rubidium chromium oxide (Rb3Cr5O9) (P31m) by r2SCAN => calculated gap between filled and empty bands at the mesh's k-points, which can be wider than the band gap (0 if under 0.1 eV) 0.73 eV
Ni2Ge (Pnma) by PET-OMat-S (machine-learned potential) => energy of formation -0.30 eV/atom; vs experiment: formation enthalpy = -110.1 kJ/mol
ZnSiSe3 (Cm), 2 GPa by rVV10 => volume 23.0 Å³/atom
lutetium ruthenium boride (LuRuB) (P-62m) by PET-MAD-S 1.6 (machine-learned potential) => volume 14.0 Å³/atom
ordered Sn0.5Ge0.25Si0.25 (Pmm2), under biaxial strain of +1.5% in the (001) plane by PBEsol => lattice constant a 4.293 Å, lattice constant b 4.350 Å, lattice constant c 6.002 Å, density 5.010 g/cm³, mean distance to the nearest neighbour 2.567 Å, shortest distance from Sn to its first shell of neighbours 2.613 Å
Be2RuPt (P4/mmm), +2.4% shear strain between [100] and [001] by PBEsol => lowest optical phonon at the zone centre (negative if imaginary) 116.3 cm⁻¹
intermetallic ScCo4Al8 (I4/mmm), under biaxial strain of -0.8% in the (110) plane by PBEsol => strain normal to the (110) plane 0.471 %
K6TaNbO16 (C2) by HSE06@PBE => calculated band gap 5.20 eV
hafnium zirconium titanium nitride (HfZr2Ti3N6) (C2/m), under biaxial strain of -1.5% in the (001) plane by r2SCAN => lattice constant a 9.747 Å, lattice constant b 4.365 Å, lattice constant c 6.313 Å, density 7.661 g/cm³, mean distance to the nearest neighbour 2.178 Å, shortest distance from N to its first shell of neighbours 2.165 Å
intermetallic LiPtCd2 (Fm-3m), in the unit cell of LiPtIn2 by PBEsol => density of states within about 0.2 eV of the Fermi level 0.325 states/eV per atom, mean Fermi velocity 10.34 10⁵ m/s, shear modulus (Hill average) 25.50 GPa, Young's modulus (Hill average) 69.55 GPa, elastic constant C11 93.45 GPa, elastic constant C12 80.71 GPa
indium manganese iron oxide (In3Mn2FeO9) (Cmc21) by r2SCAN => net moment 0.00 μB/atom
intermetallic TiMo3Fe8 (P3m1), -1.5% strain applied along the [0001] axis by LDA => lattice constant a 4.617 Å, lattice constant c 7.341 Å, density 9.589 g/cm³, mean distance to the nearest neighbour 2.379 Å, shortest distance from Mo to its first shell of neighbours 2.659 Å, longest distance from Mo to its first shell of neighbours 2.843 Å
barium vanadium sulfide (BaVS3) (P63/mmc) by PET-OMat-S (machine-learned potential) => volume 22.4 Å³/atom; vs experiment: volume = 22.06 Å³/atom (diffraction)
α-PbCsCl3 by PBEsol => bulk modulus 25 GPa; vs experiment: bulk modulus = 20.5 GPa (cubic perovskite, 323 K, adiabatic, from single-crystal constants, pulse ultrasonic elastic constants)
intermetallic NbCo3 (Pm-3m), in the unit cell of NbRu3 by MACE-MPA-0 (machine-learned potential) => shear modulus (Hill average) 41.29 GPa, Young's modulus (Hill average) 99.62 GPa, elastic constant C11 91.52 GPa, elastic constant C12 39.09 GPa, elastic constant C44 55.98 GPa, Poisson's ratio (Hill average) 0.206
molybdenum oxide (MoO2) (Pnnm), in the unit cell of MnO2 by HSE03 => calculated band gap 0.00 eV